{"formula": "fcc actinium", "xc": "MACE-MPA-0 (machine-learned potential)", "bulk modulus B_0 [GPa]": 32}
{"formula": "TaWSi4", "sg": "C2/m", "case": "substitutional Sb impurity at the Si site (next to 5 Si, 4 Ta and 1 W), 1 out of 24", "xc": "TM", "remark": "doubtful: it includes the strain energy of another functional's geometry", "ΔE_sub [eV]": 1.7}
{"formula": "CaTaGe", "sg": "P4/nmm", "case": "(101) face, 14.3 Å slab", "xc": "r²SCAN+SOC", "electron work function [eV]": 2.4}
{"formula": "Hf6IrSb2", "sg": "P31m", "xc": "r²SCAN+D3(BJ)", "DOS within ~0.4 eV of E_F [states/eV per atom]": 0.556}
{"formula": "1T-PdSe2", "sg": "P-3m1", "case": "sheet, 1 layer", "xc": "HSEsol", "theoretical min. direct gap [eV]": 1.577}
{"formula": "Cs2ThI6", "sg": "P-3m1", "case": "(10-10) surface, 7.2 Å film", "xc": "HISS+SOC", "theoretical min. direct gap [eV]": 4.320}
{"formula": "NbW2Mo8", "sg": "C2/m", "xc": "vdW-DF2", "DOS within ~0.4 eV of E_F [states/eV per atom]": 0.599}
{"formula": "CrTi2ZrN4", "sg": "R3m", "xc": "r2SCAN", "average volume per atom [Å³ per atom]": 10}
{"formula": "TaPdCu4", "sg": "F-43m", "case": "substitutional Ag impurity at the Pd site, 1 out of 4", "xc": "BLYP", "remark": "doubtful: it includes the strain energy of another functional's geometry", "ΔE_sub [eV]": 1.1}
{"formula": "CaLa2O2", "sg": "I4/mmm", "xc": "SCAN+rVV10", "remark": "doubtful: it includes the strain energy of another functional's geometry", "ΔH_f [eV per atom]": -2.5}
{"formula": "Zr2Nb2WC5", "sg": "Cm", "xc": "optB88-vdW", "DOS within ~0.4 eV of E_F [states/eV per atom]": 0.316}
{"formula": "LaGa2Si2", "sg": "P-3m1", "case": "(11-20) face, 12.8 Å slab", "xc": "r2SCAN", "surface energy [J m⁻²]": 0.9}
{"formula": "TlSe-type thallium indium ditelluride", "xc": "LDA", "remark": "doubtful: the gap is so narrow that the bands may be crossed or inverted", "theoretical min. direct gap [eV]": 0.289}
{"formula": "CuSbSnS4", "sg": "Imma", "case": "neutral Cu interstitial, 28-atom cell", "xc": "PBEsol", "DOS within ~0.4 eV of E_F [states/eV per atom]": 0.224}
{"formula": "AgZn2GaO4", "sg": "I-42m", "case": "neutral Zn monovacancy, 32 atoms per supercell, pure elements as reference", "xc": "r2SCAN", "E_form [eV]": 5.0}
{"formula": "In7GaSe8", "sg": "P3m1", "case": "neutral In vacancy (site 7 of 7), 48-atom cell", "xc": "r²SCAN+D4", "remark": "doubtful", "total spin magnetic moment of the cell [Bohr magnetons]": 0.331, "largest local magnetic moment (spin contribution) [Bohr magnetons]": 0.023}
{"formula": "Ta4GaTe4Se4", "sg": "F-43m", "case": "substitutional Al impurity at the Ga site, 1 out of 4", "xc": "PBEsol", "DOS within ~0.4 eV of E_F [states/eV per atom]": 0.582}
{"formula": "TaNbW2Se8", "sg": "P3m1", "case": "substitutional Mo impurity at the W site (site 2 of 2), 1 out of 8", "xc": "LDA", "remark": "doubtful: the cells may differ in a second way, such as a distortion that only some of them made, so their differences needn't come from the stated change", "DOS within ~0.4 eV of E_F [states/eV per atom]": 0.386}
{"formula": "PtInF6", "sg": "C2/m", "case": "nanosheet, 2L", "xc": "optB88-vdW", "energy of cleavage [J m⁻²]": 0.5}
{"formula": "post-titanite CaGe2O5", "case": "substitutional Fe impurity at the Ge site (6-fold site), 1 out of 8", "xc": "r2SCAN", "theoretical max. energy gap near E_F [eV]": 1.183}
{"formula": "zinc-blende aluminum antimonide", "case": "substitutional Cl impurity at the Sb site, 1 out of 16", "xc": "r2SCAN", "theoretical max. energy gap near E_F [eV]": 0.982, "theoretical ε(lowest unoccupied) − ε(highest occupied) [eV]": 0.209, "measured": "undoped AlSb (F-43m): band gap 1.65 eV (indirect)"}
{"formula": "Ga2Se3 (gallium(III) selenide)", "sg": "I4_1md", "xc": "HSE06", "average volume per atom [Å³ per atom]": 28, "measured": "Ga2Se3 (Cc): volume 24.56 Å³/atom (diffraction)"}
{"formula": "Ti2B", "sg": "C2/m", "xc": "optB88-vdW", "DOS within ~0.4 eV of E_F [states/eV per atom]": 0.825}
{"formula": "Hf2Au3", "sg": "I4/mmm", "case": "(110) surface, 7.3 Å film", "xc": "HISS", "remark": "doubtful: it includes the strain energy of another functional's geometry", "surface energy [J m⁻²]": 1.5}